Ti4NiBi2 (I4/mcm): calculated and measured properties

### Lattice constant a
| source | value | notes |
|---|---|---|
| DFT-PBE | 10.67 Å | calculated |
| DFT-r2SCAN | 10.63 Å | calculated |
| lab | 10.554 Å | X-ray diffraction |

### Lattice constant c
| source | value | notes |
|---|---|---|
| DFT-r2SCAN | 4.778 Å | calculated |
| DFT-PBE | 4.801 Å | calculated |
| lab | 4.814 Å | X-ray diffraction |